Computed values

PdNi (space group P-3m1); SevenNet-l3i5 (machine-learned potential); volume 13.6 Å³ per atom
SrCa2F6 (space group P-3m1); PET-MAD-S 1.6 (machine-learned potential); volume 14.4 Å³ per atom
In2Ga5As7 (space group P1), under biaxial strain of -1.2% in the (100) plane; PET-MAD-S 1.6 (machine-learned potential); volume 24.0 Å³ per atom
CoNi3Si8 (space group Pm-3m), under biaxial strain of +1.5% in the (001) plane; MACE-MPA-0 (machine-learned potential); volume 13.4 Å³ per atom
IrMoO5 (space group Amm2); MACE-MPA-0 (machine-learned potential); volume 13.6 Å³ per atom
Ni6AuCu2Sn3 (space group Immm), under biaxial strain of +2% in the (100) plane; MACE-MPA-0 (machine-learned potential); volume 14.1 Å³ per atom
GeBi2Te4 (space group R-3m), at 2 GPa; r²SCAN+rVV10; volume 30.9 Å³ per atom; vs observed: GeBi2Te4 (R-3m) at ambient pressure: volume = 29.61 Å³/atom (diffraction)
HfNbN2 (space group P-6m2); DFT (PBE); volume 11.2 Å³ per atom
ordered Mg0.2Zn0.8O (space group Cm), under biaxial strain of -1% in the (100) plane; DFT (PBE); volume 12.2 Å³ per atom
rutile TaO2 (space group P42/mnm), P = 6 GPa; SCAN; volume 11.4 Å³ per atom; vs observed: TaO2 (I41/a) at ambient pressure: volume = 11.31 Å³/atom (diffraction)
AgCuS (space group Pnma); AM05; volume 16.9 Å³ per atom; vs observed: AgCuS (Pmc21): volume = 17.63 Å³/atom (120 K, diffraction)
WMoRuO9 (space group P4mm); TPSS; volume 13.8 Å³ per atom
Li2TaNbO6 (space group R-3), under biaxial strain of -2.4% in the (0001) plane; MACE-MPA-0 (machine-learned potential); volume 10.7 Å³ per atom
hexagonal HfB2, uniaxial [0001] strain of +1.6%; SCAN; volume 9.9 Å³ per atom; vs observed: unstrained HfB2 (P6/mmm): volume = 9.90 Å³/atom (diffraction)
CuO (space group P42/mmc), +1.5% biaxial strain in the (001) plane; DFT (PBE); volume 11.4 Å³ per atom; vs observed: unstrained CuO (C2/c): volume = 10.13 Å³/atom (diffraction)
HfSi7C8 (space group P3m1); PET-OMAD-S (machine-learned potential); volume 11.0 Å³ per atom
Hf4C3N (space group Pm-3m); DFT (PBEsol); volume 12.0 Å³ per atom
Bi3SbSeTe5 (space group Cm); PET-OMat-S (machine-learned potential); volume 36.0 Å³ per atom
rhombohedral BaTiO3 (space group R3m); SevenNet-0 (machine-learned potential); volume 13.5 Å³ per atom; vs observed: volume = 12.83 Å³/atom (diffraction)
Mn (space group Fm-3m); LAK; volume 10.9 Å³ per atom; vs observed: Mn (I-43m): volume = 12.21 Å³/atom (298 K, diffraction)
NiAs-type PdSb; PET-OMAD-S (machine-learned potential); volume 20.2 Å³ per atom; vs observed: volume = 20.10 Å³/atom (diffraction)
HoCrB3C (space group Pbam); DFT (PBE); volume 9.4 Å³ per atom
GaN (space group P-6m2); r²SCAN+rVV10; volume 13.1 Å³ per atom; vs observed: GaN (P63mc): volume = 11.52 Å³/atom (diffraction)
rock-salt CsBr (space group Fm-3m), under biaxial strain of -1.5% in the (001) plane; PBEsol+D3(BJ); volume 42.4 Å³ per atom